Computed values

WSe₃ (tungsten triselenide) [P1] by r2SCAN+rVV10 -> volume per atom 22.6 Å3/atom
La3Ti2N6 [I4/mmm] by r²SCAN -> volume per atom 14.6 Å3/atom
V₃PdSb₃ (vanadium palladium antimonide) [Cm] by r2SCAN+rVV10 -> volume per atom 20.4 Å3/atom
TiZnSn₆ intermetallic [Aea2] by r²SCAN -> volume per atom 24.8 Å3/atom
Y₂ZnAs₂Se [R3m] by r2SCAN+rVV10 -> volume per atom 23.9 Å3/atom
HgAuTe2 [R-3m] by r2SCAN+rVV10 -> volume per atom 25.6 Å3/atom
Sn2IrO6 [Pbcn] by r2SCAN+rVV10 -> volume per atom 11.4 Å3/atom
AlO(OH) [Pmn21] by r²SCAN -> volume per atom 7.0 Å3/atom; vs expt.: volume 7.05 Å³/atom (diffraction)
CrMn₄C₃ (chromium manganese carbide) [Cmcm] by r²SCAN -> volume per atom 9.9 Å3/atom
Bi₂CuInO₆ (bismuth copper indium oxide) [P1̄] by r2SCAN+rVV10 -> volume per atom 13.4 Å3/atom
Cu₇Zn₇In intermetallic [P2₁/m], no spin by r²SCAN -> volume per atom 13.4 Å3/atom
V₂NiH₆ (vanadium nickel hydride) [I4/mmm] by GGA-PBEsol -> volume per atom 5.9 Å3/atom
Fe₈Rh₃Pd intermetallic [I4/mmm] by r²SCAN -> volume per atom 12.9 Å3/atom
MnSc₂S₄ (manganese scandium sulfide) [Fd3̄m] by r²SCAN -> volume per atom 21.3 Å3/atom; vs expt.: volume 21.30 Å³/atom (diffraction)
CaFeAs₂ (calcium iron arsenide) [P2₁/m] by r²SCAN -> volume per atom 20.1 Å3/atom
Ge₂ReO₆ [P3̄1m] by r2SCANh -> volume per atom 9.8 Å3/atom
Ga₂SiS₅ [Pc] by r2SCAN+rVV10 -> volume per atom 21.5 Å3/atom
Li₈Sr₄Fe₄Al₄As₁₁P [Cmm2] by r²SCAN -> volume per atom 19.4 Å3/atom
Cu₃(PO₄)₂ (copper phosphate) [P2₁/c] by r²SCAN -> volume per atom 11.1 Å3/atom; vs expt.: Cu3(PO4)2 (P-1): volume 10.82 Å³/atom (diffraction)
ZnIrCl₅ (zinc iridium chloride) [C2/c], no spin by r2SCAN+U+rVV10 -> volume per atom 21.4 Å3/atom
YMnBO5 [P21/c] by r2SCAN+U -> volume per atom 10.7 Å3/atom
ZnNi₃S₄ (zinc nickel sulfide) [C2] by r2SCAN+rVV10 -> volume per atom 17.1 Å3/atom
Ti₂Ni₂In intermetallic [P4/mbm] by r²SCAN -> volume per atom 14.7 Å3/atom
GaSiO₂(BO₃) [P1̄] by r²SCAN -> volume per atom 11.7 Å3/atom